Sc5AlN6 (scandium aluminum nitride) (space group C2/m) was studied in DFT (PBEsol) (remark: doubtful: the gap is so narrow that the bands may be crossed or inverted), where its calculated smallest direct gap equals 0.370 eV.
Within hybrid DFT (HSE06), the (110) surface of zinc-blende ZnSe (space group F-43m) (12.0 Å film) is found to have a calculated smallest direct gap of 2.888 eV. As measured, bulk ZnSe (F-43m) has a band gap of 2.7 eV (bulk).
Within PBE+D3(BJ), the (001) surface of AlPO4 (space group P21) (9.0 Å film) is found to have a calculated smallest direct gap of 4.073 eV.
alpha-MgH2 (space group P42/mnm) was studied in DFT (LDA), where its calculated smallest direct gap equals 4.269 eV.
Within DFT (PBE), a (001) slab of ordered Mg0.5Zn0.5O (space group I41/amd) (10.6-Å-thick slab) is found to have a calculated smallest direct gap of 2.874 eV. In experiments on Mg0.5Zn0.5O (alloy, P63mc), the band gap is 4.5 eV (film).
Within HSE06@PBE, a (110) slab of MoHfN2O2 (space group C2/m) (7.5-Å-thick slab) (remark: doubtful: the cells may differ in a second way, such as a distortion that only some of them made, so their differences needn't come from the stated change) is found to have a calculated smallest direct gap of 3.221 eV.
A (010) slab of Ta2O5 (tantalum oxide) (space group Pmmn) (19.7-Å-thick slab) was studied in HSE06@PBE, where its calculated smallest direct gap equals 3.958 eV. Experimentally, bulk Ta2O5 (Amm2) has a band gap of 4.0 eV (powder, diffuse reflectance).
Within GLLB-SC, HfOS (space group P213) is found to have a calculated smallest direct gap of 5.452 eV.
Within hybrid DFT (HSE06), a 2D form of WSeTe (space group P63mc) (2 layers thick) is found to have a calculated smallest direct gap of 1.381 eV.
A (11-20) slab of YScAlN3 (yttrium scandium aluminum nitride) (space group P3m1) (9.5-Å-thick slab) was studied in DFT (PBE), where its calculated smallest direct gap equals 1.252 eV.
Within HSE06@PBE, ZnSiN2 (space group R3m) is found to have a calculated smallest direct gap of 2.066 eV.
The (001) surface of Ag2CO3 (space group P21/m) (14.8 Å film) was studied in rSCAN, where its calculated smallest direct gap equals 1.162 eV.
A (001) slab of scheelite-type KO4I (13.0-Å-thick slab) was studied in PBE0@PBE, where its calculated smallest direct gap equals 5.296 eV.
Within hybrid DFT (HSE06), the (11-20) surface of SiGe (space group P-3m1) (7.9 Å film, hydrogen-capped) is found to have a calculated smallest direct gap of 2.415 eV.
Within HSE06@PBE, LaTaO4 (lanthanum tantalum oxide) (space group I-4m2) is found to have a calculated smallest direct gap of 4.841 eV.
A (110) slab of SiCO4 (space group C2221) (9.0-Å-thick slab) was studied in hybrid DFT (HSE06), where its calculated smallest direct gap equals 6.761 eV.